Calculated properties

Calculations on GaNbO$_{4}$ (I$\bar{4}$m2) with PBEsol yield an atomic volume of 12.2 Å³ per atom. Experiment gives GaNbO4 (C2) a volume of 12.59 Å³/atom (diffraction). Calculations on AlAsGa$_{3}$N$_{3}$ (Cm) with SevenNet-l3i5 (machine-learned potential) yield a min. optical phonon freq. at Γ (imag. as negative) of 72.58 cm-1. With r2SCAN+D3(BJ)-ATM, we obtain for CdCsNaO$_{2}$ (C2/m) an average high-frequency dielectric constant of 3.721 and a direction-averaged n(0) of 1.929. Calculations on MoSi2-type Ti$_{2}$Zn with PBEsol+DMFT yield a long-time d-shell moment in the paramagnet (maximum over sites) of 0.142 μ_B, a largest instantaneous d-shell moment m$_{inst}$ of 1.697 μ_B and an effective mass enhancement of 1.186. With r2SCAN, we obtain for 4H-CSi (-0.5% biaxial strain in the (10-10) plane) an E$_{strain}$ of 0.972 meV atom⁻¹ and an average of the two in-plane principal stresses (tension taken as positive) of -2.944 GPa. With PBEsol+D3, we obtain for AsHSr (P2$_{1}$/m) a hole effective mass (harmonic mean over directions) of 0.218 m_0. With PET-OMat-S+D3(BJ) (machine-learned potential), we obtain for In$_{2}$MgO$_{6}$Sn (P$\bar{3}$m1) a min. optical phonon freq. at Γ (imag. as negative) of 52.11 cm-1. With r2SCAN+SOC, we obtain for Ag$_{4}$Cd$_{2}$GaIn (Cmmm) an atomic volume of 18.6 Å³ per atom.